Simulation summary

Task: estimate the DFT (LDA) result for tetragonal Ag2HgPbTe4 (I-42m, #121) (remark: doubtful: it includes the strain energy of another functional's geometry).
Answer: E_f -0.02 eV atom⁻¹

Task: estimate the GFN1-xTB (tight binding) result for zinc-blende SiGe (F-43m, #216) (ε_biax = -1% in the (110) plane).
Answer: energy difference ΔE with respect to the unstrained lattice 2.125 meV/atom and average in-plane stress (tensile positive) -1.513 GPa

Q: What does PET-OMat-S (machine-learned potential) give for rhombohedral In2Al5As4P3 (R3m, #160) (remark: without LO-TO splitting)?
A: The maximum zone-center phonon frequency (no LO-TO splitting) is 432 cm^-1.

Task: estimate the DFT (PBEsol) result for Ti3Cu4 (I4/mmm) (-1% uniaxial strain along [001]).
Answer: DOS near E_F (about ±0.2 eV) 0.537 states/eV per atom, spin polarisation near the Fermi level 3.71 %, largest atomic spin magnetic moment 0.239 μB, energy difference ΔE with respect to the unstrained lattice 0.629 meV/atom and uniaxial stress σ (positive in tension) -1.614 GPa
Measurements on unstrained Ti3Cu4 (I4/mmm) find an ordered moment of 0.17 μB (single crystal, for Ti, 5 K, single-crystal neutron diffraction).

Task: estimate the DFT (PBEsol) result for tetragonal Cs2MgSnTe4 (I-42m, #121).
Answer: elastic Debye temperature θ_D 132.0 K

Q: What does hybrid DFT (HSE06) give for β-hafnium molybdate (C2/c, #15) (ε_biax = -1% in the (001) plane)?
A: The calculated band gap is 4.48 eV.

Task: estimate the PET-OMat-S (machine-learned potential) result for TiNb3C2N2 (P4/mmm) (remark: without LO-TO splitting).
Answer: maximum zone-center phonon frequency (no LO-TO splitting) 569 cm^-1

Task: estimate the DFT (r2SCAN) result for tetragonal TiCo2Ni (P4/mmm, #123) (remark: doubtful; without LO-TO splitting).
Answer: maximum zone-center phonon frequency (no LO-TO splitting) 303 cm^-1

Task: estimate the mBJ result for half-Heusler TiIrAs (remark: doubtful).
Answer: CBM effective mass 0.63 mₑ

Task: estimate the DFT (r2SCAN) result for Zr4CN (I-4m2).
Answer: cell volume per atom 16.9 Å^3/atom

Task: estimate the hybrid DFT (HSE06) result for zinc-blende BeS (F-43m) (remark: doubtful: it includes the strain energy of another functional's geometry).
Answer: E_f -1.18 eV atom⁻¹
Experiment gives it a formation enthalpy of -56.1 kcal/mol, or -1.22 eV/atom (sphalerite, powder).

Task: estimate the rev-vdW-DF2 result for rhombohedral MgHg4Se5 (R3m, #160).
Answer: E_f -0.35 eV atom⁻¹

Q: What does rev-vdW-DF2 give for 1T-niobium ditelluride (under uniaxial strain of -1.5% in the [1-100] direction, other dimensions fixed) (remark: without LO-TO splitting)?
A: The maximum zone-center phonon frequency (no LO-TO splitting) is 255 cm^-1.
In the lab, unstrained NbTe2 (monoclinic distorted 1T, C2/m) shows a highest zone-centre phonon of 254.1 cm⁻¹ (Raman spectroscopy).

Q: What does PET-OMat-S (machine-learned potential) give for Ti2Ni5Pd (I4/mmm)?
A: The transverse wave speed c_T in a polycrystalline solid is 3.293 km/s and the elastic Debye temperature θ_D is 474.1 K.

Q: What does hybrid DFT (HSE06) give for La5LuBi2O6 (Cm)?
A: The harmonic average of the effective mass of holes over crystal directions is 0.319 mₑ and the alloy formation enthalpy from the C2/m parent compounds La3BiO3 and Lu3BiO3 is 41.06 meV/atom.

Task: estimate the DFT (PBEsol) result for CdZn3Se2Te2 (R3m) (remark: without LO-TO splitting).
Answer: maximum zone-center phonon frequency (no LO-TO splitting) 222 cm^-1